Computed values

Li6BeO4 (#186) by HSE06 → calculated band gap 6.8 eV
LaRuGa5 (#123) by r2SCAN → absorption of a small sphere in water (400 to 700 nm) 15 μm²/μm³, absorption of a small sphere in water (700 to 1350 nm) 5.5 μm²/μm³
BaS3 (#41) by r2SCAN+rVV10 → volume 28 Å³ per atom [measured: BaS3 (P21212): volume 24.16 Å³/atom (diffraction)]
In4Sn3 (#11) by r2SCAN → plasma frequency 6.89 eV, rms Fermi velocity 10.1 ×10⁵ m/s, resistivity times mean free path 11.3 ×10⁻¹⁶ Ω m², lowest plasma frequency 6.23 eV, highest plasma frequency 7.77 eV, resistivity times mean free path along best axis 9.11 ×10⁻¹⁶ Ω m²
LaMg2Ni (#63) by r2SCAN → shear modulus 17.6 GPa, Young's modulus 47.6 GPa, Poisson ratio 0.35, density 4.58 g/cm³, hydrostatic bulk modulus 53.3 GPa, universal anisotropy index 6.9
Fe2ZrF8 (#12) by r2SCAN+U → energy of formation -3.2 eV per atom
CaY3Zr2N6 (#12) by r2SCAN → elastic constant (C46) -3.5 GPa
Co2TiGa (#225) by r2SCAN → volume 12 Å³ per atom [measured: volume 12.47 Å³/atom (diffraction)]
Y2Fe4Co13 (#160) by r2SCAN → mean Bader basin volume (Y) 14.2 Å³, mean Bader basin volume (Fe) 11.5 Å³, mean Bader basin volume (Co) 13.1 Å³
Tl2UZr2Se6 (#12) by r2SCAN+rVV10 → electrons per atom (filled shells, Zr 4d) 2.8, electrons per atom (filled shells, Se 4p) 4.5, band centre from the Fermi level (filled shells, Se 4p) -3.81 eV
CuFeBr2Cl2 (P1) by r2SCAN+U+rVV10 → energy of formation -0.7 eV per atom
Ca2Au4Ga3Sn (#115) by r2SCAN → interband ε2 (3 eV) 7.8, interband ε2 (5 eV) 6.2